Calculated properties

IrO2 [P4_2/mnm], -4.5% uniaxial deformation along [001] | PET-OMat-S (machine-learned potential) | atomic volume: 11 Å3/atom [lab value: unstrained IrO2 (P42/mnm): volume = 10.68 Å³/atom (diffraction)]
VSiC2 [P3m1], magnetic ordering: ferromagnetic | PBEsol | theoretical band gap: 0.0 eV
ZrHfCN [Cm] | PW91 | DOS within ~0.2 eV of EF: 0.240 states/eV per atom
antifluorite Li6CoO4 | LDA (VWN) | theoretical band gap: 0.2 eV
Zn2SnGeO6 [R3], (0001) in-plane biaxial strain of -1.6% | PBEsol (remark: doubtful) | reciprocal of the direction-averaged inverse hole effective mass: 2.044 mₑ
TaZrS4 [P2/m] | r²SCAN+rVV10 | DOS within ~0.2 eV of EF: 0.336 states/eV per atom
MoSTe, two-dimensional crystal, biaxial in-plane strain ε = -1% | r2SCAN (remark: doubtful) | E_vac − E_VBM: 4.6 eV
cubic SrTiO3 [Pm-3m], -0.5% uniaxial strain along [001] | LAK | atomic volume: 12 Å3/atom [lab value: unstrained SrTiO3 (Pm-3m): volume = 11.85 Å³/atom (diffraction)]